Calculated properties

zincblende SiGe, (110) face, 3.9-Å-thick slab passivated with hydrogen by PBEsol → surface energy referenced to the bulk and molecular H2 0.246 J/m²
Al3 As3 In1 P1 (Cm) by HSE06@PBE → computed widest DOS gap near the Fermi level EF 1.610 eV, computed energy separation between the highest filled and lowest empty states 1.610 eV
Br3 Cl3 Cs2 Ga2 (Fmm2) by MACE-MPA-0 (machine-learned potential) (remark: doubtful: it relaxed to a cell whose proportions differ from the given one's by over 8%) → volume 35.4 Å^3/atom
SrBi2O4, sheet by PBE → E_form -1.71 eV atom⁻¹
CuP2 (P21/c), Ag substituting for Cu, 1 in 8 by LAK → computed widest DOS gap near the Fermi level EF 1.154 eV, computed energy separation between the highest filled and lowest empty states 1.154 eV [expt.: undoped CuP2 (P21/c): band gap 1.55 eV (optical absorption edge at room temperature)]
hafnium zirconium titanium oxide HfZr2TiO8 (P-42m) by PBE → frequency of the highest optical mode at Γ in the computed cell 714.5 cm⁻¹, ΔE_mix vs. P-43m Zr3TiO8 and P-43m Hf3TiO8 0.454 meV/atom
2H-Au by PBE (remark: doubtful) → near-Fermi-level density of states (DOS, window half-width ≈ 0.4 eV) 0.301 states/eV per atom
indium chloride InCl (Cmcm), (001) face, 11.3-Å-thick slab by r2SCAN → computed band gap 2.00 eV
Cs2TlGaCl3F3 (R3m) by PBE+D3(BJ) → computed band gap 1.28 eV
scandium yttrium nitride ScYN2 (P4/mmm), (110) face, 7.0-Å-thick slab by PBE → E_vac − E_VBM 3.09 eV
cadmium mercury sulfide CdHgS2 (P3m1), (11-20) face, 8.4-Å-thick slab by PBE → E_vac − E_CBM 4.60 eV
α-Ti by r2SCAN+rVV10 → near-Fermi-level density of states (DOS, window half-width ≈ 0.4 eV) 1.070 states/eV per atom
Al3In intermetallic (Pm-3m) by PBE → E_form 0.16 eV atom⁻¹
vanadium molybdenum nitride VMoN2 (P-3m1), (10-10) face, 9.7-Å-thick slab by PET-OMat-S (machine-learned potential) → specific surface energy 1.86 J/m²
wurtzite GaN (P63mc), (10-10) surface, 11.2 Å film by r2SCAN (remark: doubtful: it includes the strain energy of another functional's geometry) → specific surface energy 1.81 J/m²
cadmium zinc oxide CdZn2O3 (P3m1), neutral vacant O site (next to 3 Cd and 1 Zn), 24-site supercell by PBE0@PBE → computed widest DOS gap near the Fermi level EF 2.378 eV, computed energy separation between the highest filled and lowest empty states 2.378 eV